β-Si<sub>3</sub>N<sub>4</sub> ((10-10) in-plane biaxial strain of +2%) was studied in SevenNet-0+D3(BJ) (machine-learned potential), where its strain-induced change in total energy equals 11.40 meV/atom and its mean in-plane stress (negative in compression) equals 8.532 GPa. Within PET-OMAD-S (machine-learned potential), CsPbI2Br in Pmmm (started as Pmmm) is found to have a ΔE<sub>f</sub> of -1.20 eV atom⁻¹. Within PBEsol, HfMoN2 in P-6m2 (+0.8% biaxial strain in the (10-10) plane) is found to have a V/N of 10.8 Å³/atom. Within r2SCAN, Au1 C2 N2 Na1 in R-3 ((0001) in-plane biaxial strain of -1%) is found to have an a-axis length of 6.411 Å, a unit-cell edge length c of 25.69 Å, a mass density of 4.445 g/cm3, a mean nearest-neighbor separation of 1.522 Å, a d<sub>min</sub>(C–first shell) of 1.168 Å and a longest C bond length in the first coordination shell of 1.168 Å. Within PET-OMAD-S (machine-learned potential), alpha-AlH<sub>3</sub> ((10-10) in-plane biaxial strain of -0.75%) is found to have a V/N of 7.9 Å³/atom. Experiment gives unstrained AlH3 (Pnnm) a volume of 9.52 Å³/atom (293 K, diffraction). C2 Hf1 Si1 in P6<sub>3</sub>mc (at 10 gigapascals) was studied in WC, where its V/N equals 12.5 Å³/atom. Al1 Ga2 In1 O6 in P-3m1 was studied in PBEsol (remark: without LO-TO splitting), where its highest optical phonon frequency at Γ equals 677 cm^-1. Within PBEsol, Al1 N2 Y1 in C2/m is found to have a V/N of 12.1 Å³/atom.